DFT-PBE run on LaMn2Si2 (I4/mmm), +3% uniaxial strain along [110] finished: lattice parameter a = 4.070 Å, c = 10.47 Å, density = 5.840 g/cm³, mean NN distance = 2.546 Å, shortest Mn–neighbor distance in the first coordination shell = 2.398 Å, distance from Mn to its farthest first-shell neighbor = 2.398 Å; vs observed: unstrained LaMn2Si2 (I4/mmm): a = 4.108, c = 10.685 Å (diffraction)
DFT-PBE run on monoclinic ZnMg3O4 (C2/m, no. 12), C2/m order with 42% unlike pairs finished: lattice parameter a = 10.01 Å, unit cell dimension b = 3.022 Å, c = 5.228 Å, density = 4.314 g/cm³, mean NN distance = 2.126 Å
DFT-PBE run on monoclinic Ni3RuSi4 (Pm, no. 6) finished: lattice parameter a = 5.448 Å, unit cell dimension b = 3.068 Å, c = 6.033 Å, density = 6.413 g/cm³, mean NN distance = 2.324 Å, conventional-cell β = 90.14 degrees
DFT-PBE run on orthorhombic Ga2YKSb2 (Pmm2, no. 25), at 4.5 GPa finished: lattice parameter a = 3.916 Å, unit cell dimension b = 4.237 Å, c = 9.331 Å, density = 5.480 g/cm³, mean NN distance = 2.831 Å, shortest Ga–neighbor distance in the first coordination shell = 2.580 Å